Sc2TcAg (P4/mmm), (001) surface | r2SCAN | energy of oxygen adsorption with the regularized-restored SCAN (r²SCAN) functional: -2.93 eV
Ti2TaC3 (Pnma), (010) surface | r2SCAN | surface energy: 1.73 J/m2
RhNi<sub>3</sub>Hf<sub>4</sub> (Pmm2) | r2SCAN | E<sub>form</sub>: -0.60 eV atom⁻¹
FeMgGe (P4/nmm) | r2SCAN | V/N: 16.0 A^3/atom
Sc<sub>4</sub>As<sub>3</sub>Se (Cmmm), (010) surface | RPBE | E<sub>ad</sub> of O using RPBE: 0.35 eV
Al<sub>2</sub>Mn<sub>3</sub>Th (P6/mmm), (10-10) surface | r2SCAN (remark: on the ThMn side of (10−10), nearest to Mn) | r2SCAN activation energy for N<sub>2</sub> dissociation from the gas phase: 0.13 eV
monoclinic bismuth scandate | r2SCAN | compression modulus: 98 GPa
Sc<sub>6</sub>Ba<sub>5</sub>O<sub>14</sub> (Cmc2<sub>1</sub>) | DD-r²SCANH with spin-orbit coupling | energy by which the lowest direct gap exceeds the band gap with the DD-r2SCANH functional: 0.01 eV
Mo<sub>2</sub>Ba<sub>3</sub>O<sub>9</sub> (R-3c) | r2SCAN | electron polaron level below the CBM: 1.52 eV | E<sub>ST</sub> (electron): 0.58 eV
NbTaHf (P4/nmm) | r2SCAN | V/N: 19.4 A^3/atom
FeTaSi<sub>2</sub> (Pbam) | r2SCAN | compression modulus: 198 GPa
MnAl4 (I4/m) | r2SCAN | modulus of rigidity: 43 GPa | modulus of elasticity in tension: 111 GPa
PbPd<sub>4</sub>GeAs<sub>2</sub> (Pm) | r²SCAN+rVV10 | magnetic moment per atom: 0.00 μB per atom
ScGe<sub>3</sub> (Cmcm), (010) surface | r²SCAN+rVV10 | surface energy: 1.26 J/m2
PdMoZr<sub>2</sub> (Fm-3m) | r²SCAN+rVV10 | V/N: 18.1 A^3/atom
IrV<sub>6</sub>Si (Pm-3), (321) surface | r2SCAN | surface energy: 3.01 J/m2
Pd<sub>2</sub>NiTe<sub>2</sub> (Ibam), (010) surface, non-spin-polarized | r2SCAN | WF: 4.64 eV
ordered Mg<sub>0.25</sub>Hg<sub>0.75</sub>Se (P-43m) | r²SCAN+rVV10 | elongation ratio of the Wulff shape: 1 | flatness of the Wulff construction: 1 | Wulff-averaged surface energy: 0.26 J/m2 | 5 nm particle formation energy: -0.453 eV atom⁻¹
SrIr2Si2 (I4/mmm), (001) surface | r2SCAN | surface energy: 1.14 J/m2
Li<sub>12</sub>K<sub>3</sub>CsSi<sub>4</sub>O<sub>16</sub> (I4/m) | r2SCAN | magnetic moment per atom: 0.00 μB per atom
In3AsS3 (Cm), (11-1) surface | r2SCAN | surface energy: 0.51 J/m2
PtFe<sub>5</sub> (Cmmm) | r2SCAN | compression modulus: 196 GPa
ordered BeSe<sub>0.5</sub>S<sub>0.5</sub> (P-4m2) | HSE06 | calculated band gap: 3.41 eV
Ag2InGaSe4 (I-4) | r2SCAN | E<sub>form</sub>: -0.54 eV atom⁻¹
As2S3 (P-1), (001) surface | r²SCAN+rVV10 | electron affinity (semilocal DFT): 4.50 eV | semilocal IP: 5.78 eV
Li2Ti6O13 (C2/m), (110) surface | r2SCAN | r2SCAN energy change on adsorption of H<sub>2</sub> without dissociation: -0.11 eV
Zn<sub>4</sub>Co<sub>2</sub>Ti<sub>5</sub> (I4/mmm) | r2SCAN | V/N: 14.6 A^3/atom
Ga3AlO6 (P-1), Zr on Ga's site | a hydrogen-like model (on r²SCAN's band mass) (remark: a hydrogen-like estimate) | distance of the deepest charge transition level from the closer band edge, calculated with HSE06: 0.04 eV | Zr donor level below the conduction band minimum (HSE06): 0.04 eV
Sn<sub>7</sub>Ag<sub>24</sub>Cu (Imm2) | r2SCAN | E<sub>form</sub>: 0.03 eV atom⁻¹
α-quartz germania | r2SCAN | V/N: 13.6 A^3/atom [observed: volume 13.53 Å³/atom (diffraction)]
TaNbO4 (I41/a) | HSE06 | calculated band gap: 1.45 eV
InBe<sub>2</sub>Hf<sub>2</sub> (P4/mbm), (111) surface | r2SCAN | WF: 4.23 eV